monoclinic RbBSe3 in #14 by r2SCAN meta-GGA -> mean atomic volume 27.7 Å³/atom; vs lab value: volume 26.77 Å³/atom (diffraction)
monoclinic ordered GeTe0.5S0.5 in #11 by r2SCAN+rVV10 -> mean atomic volume 24.8 Å³/atom
cubic GaVCo2 in #225 by r2SCAN meta-GGA -> mean atomic volume 11.7 Å³/atom; vs lab value: volume 12.08 Å³/atom (diffraction)
cubic aluminium trifluoride by r2SCAN meta-GGA -> mean atomic volume 11.6 Å³/atom; vs lab value: AlF3 (R-3c): volume 10.92 Å³/atom (diffraction)
SrCuP in P63/mmc by r2SCAN meta-GGA -> mean atomic volume 20.7 Å³/atom
double perovskite strontium yttrium tantalate by r2SCAN meta-GGA -> mean atomic volume 14.1 Å³/atom; vs lab value: volume 14.04 Å³/atom (293 K, diffraction)
CsCl-type zirconium cobalt, no spin by r2SCAN meta-GGA -> mean atomic volume 15.8 Å³/atom; vs lab value: ZrCo (Pm-3m): volume 16.09 Å³/atom (diffraction)
α-MnB2O4 by r2SCAN+U -> mean atomic volume 8.3 Å³/atom